[PBEsol] alpha-tin, +1% uniaxial strain parallel to [111] (remark: without LO-TO splitting): highest zone-center phonon = 182 cm⁻¹; vs experiment: Sn (alpha (diamond cubic), Fd-3m): highest zone-centre phonon = 196.7 cm⁻¹ (film, 300 K, Raman mapping)